Simulation summary

## orthorhombic CsPbBr3 in Pnma
DFT-PBE results
lattice parameter a: 10.11 Å
b: 4.654 Å
c-axis lattice parameter: 17.17 Å
mass density: 4.768 g/cm^3
average nearest-neighbor distance: 3.149 Å
minimum interatomic distance: 2.897 Å
measured: a = 8.258 Å (powder XRD, on the paper's own axes), density = 4.86 g/cm³ (orthorhombic)

## MgZnGa3AlO8 in R3m
BLYP results
hole conductivity effective mass (directional harmonic mean): 2.563 m0

## hexagonal Mo$_3$S$_8$Ta in No. 187, P incorporated on the S sublattice (site 3 of 4), 1 out of 24
DFT (LDA) results
average DOS within approximately ±0.4 eV of the Fermi level: 0.281 states/eV per atom

## 24R-silicon carbide, B incorporated on the C sublattice (site 5 of 8), doped with 12.5% boron
DFT-PBEsol results
calculated highest occupied to lowest unoccupied eigenvalue gap: 0.000 eV

## CsI in Fm-3m, Br substituting for I, 1 in 16
DFT-PBEsol results
lattice parameter a: 7.621 Å
average distance from the dopant site to its 6 nearest neighbors: 3.705 Å
change in average atomic volume: -0.980 %

## hexagonal germanium dioxide, (0001) surface, film thickness 5.7 Å
HSEsol results
calculated band-gap energy: 3.8 eV
measured: bulk GeO2 (hexagonal, quartz type, P3121): band gap = 6.6 eV

## rhombohedral ordered Si$_{0.5}$Ge$_{0.5}$ in No. 166, (11-20) surface, 7.9-Å-thick slab passivated with hydrogen
PW91 results
electron affinity χ: 3.5 eV

## B1 hafnium carbide, (0 0 1) surface, film thickness 11.4 Å
DFT-PBE results
remark: doubtful: it includes the strain energy of another functional's geometry
surface formation energy: 1.7 J/m²
measured: HfC (phase not stated): mean surface energy = 2.13 J/m² (1723 K, multiphase equilibrium)

## rhombohedral AlCaInO$_4$ in No. 160, (11-20) surface, film thickness 6.8 Å
DFT-PBE results
remark: doubtful: it includes the strain energy of another functional's geometry
surface formation energy: 0.5 J/m²

## trigonal Al$_3$CuNi in No. 164
DFT-r2SCAN results
lattice parameter a: 4.060 Å
c-axis lattice parameter: 9.790 Å

## CaIn2P2 in P63/mmc, (11-20) surface, 6.0 Å film
PW91 results
electron work function: 4.2 eV

## rocksalt nickel oxide, (1 1 0) surface, film thickness 4.4 Å
MACE-MPA-0 (machine-learned potential) results
remark: not the ground state
surface formation energy: 2.1 J/m²

## orthorhombic AsIn$_3$Sb$_2$ in No. 44, (0 1 0) surface, film thickness 20.3 Å
DFT-PBE results
surface formation energy: 0.4 J/m²

## Pb2TiSnO6 in I4mm, F substituting for O (next to 1 Sn), 8.33% F
DFT-HSE06 results
calculated largest eigenvalue gap in the neighborhood of the Fermi level: 1.523 eV
calculated highest occupied to lowest unoccupied eigenvalue gap: 1.167 eV
total spin moment m$_s$ of the cell: 1 Bohr magnetons
maximum local spin moment: 0.336 Bohr magnetons

## wolframite-type scandium tantalate, (0 1 0) surface, film thickness 5.7 Å
WC results
E$_{vac}$ − E$_{VBM}$: 7.0 eV

## cubic ordered PbTe$_{0.75}$Se$_{0.25}$ in No. 221
DFT-PBEsol results
Γ-point frequency of the computational cell's topmost phonon branch: 90.38 cm^-1